## orthorhombic AuCs3Ge4 (Pmmn, #59)
MACE-MPA-0 (machine-learned potential) results
atomic volume: 38 Å^3/atom
experiment: volume 35.69 Å³/atom (diffraction)

## rhombohedral CuScOTe (R-3m, #166)
r²SCAN results
E_f: -1.8 eV/atom